Calculated properties

formula & symmetry & method & volume [Å^3/atom] & observed \\
\hline
CaCl2 & Fm-3m & DFT-PBEsol & 24.2 & CaCl2 (Pnnm): volume = 28.09 Å³/atom (diffraction) \\
Ni$_2$GeSi & P2$_1$/m, no. 11 & PET-OMat-S (machine-learned potential) & 12.9 & - \\
InBP$_2$ & R3m, no. 160 & PET-OMat-S (machine-learned potential) & 18.3 & - \\
PbRuO3 & I4/mcm & DFT-PBEsol & 12.1 & - \\
Be$_2$Zn$_4$TeS$_2$Se$_3$ & Cm, no. 8 & PET-OMat-S (machine-learned potential) & 21.2 & - \\
As$_2$S$_3$ & P$\bar{1}$, no. 2 & PBE+D3(BJ) & 23.6 & volume = 24.42 Å³/atom (diffraction) \\
HfZrSe$_4$ & P2$_1$/m, no. 11 & PET-OMAD-S+D3(BJ) (machine-learned potential) & 22.6 & - \\
V$_2$CoNiSi$_2$ & P$\bar{4}$m2, no. 115 & SevenNet-l3i5 (machine-learned potential) & 13.5 & - \\